Simulation summary

crystal	symmetry	observed	functional	static permittivity
SiTe (silicon monotelluride)	C2	-	r2SCAN and r2SCAN+rVV10	12.6
Zr3O3N2	Cm	-	r²SCAN	19.0
SnB2O3F2	P31m	-	r²SCAN	10.8
Au3K3Sb2	R-3m	-	r2SCAN and r2SCAN+rVV10	15.4
MoMgLa2O6	P21/c	-	r2SCAN+U and HSE06	23.4
AlSrB3O7	Cmme	-	r²SCAN	8.9
Ag2BaGeF8	P2/m	-	r²SCAN	8.2
FeBi3O7	P21	-	r2SCAN+U and PBEsol+U	30.9
YMnF5	C2/c	-	r2SCAN+U and HSE06	8.4
Mn2LuO5	Pbam	-	r2SCAN+U and HSE06	13.8
TiFeRhAl	F-43m	-	r²SCAN	54.0
RbCON4H	P-1	-	r²SCAN	4.6
ZrMnLa2S6	P21/c	-	r2SCAN and HSE06	26.0
double perovskite MoMgBa2O6	-	-	r²SCAN	22.9
Ba3MgNb2O9	P-3m1	static permittivity 32 (microwave measurement)	r²SCAN	39.1
CuCaN	P42/mmc	-	r²SCAN	16.8
SrC2O2N2 (strontium cyanate)	R3c	-	r²SCAN	8.9
AgTaF6	P-31c	-	r²SCAN	5.9
HfMoO4	C2/m	-	r2SCAN+U and HSE06	26.7
Fe2Rb4S5	P-1	-	r2SCAN+rVV10 and HSE06	8.0
WS2	P-6m2	-	r2SCAN and r2SCAN+rVV10	10.2
SrMn(BO3)2	R-3	-	r2SCAN+U and HSE06	10.1
Ca(OH)2 (slaked lime)	P-3m1	-	r2SCAN and r2SCAN+rVV10	9.2
ZnTeO3 (zinc tellurite)	Pbca	-	r²SCAN	11.8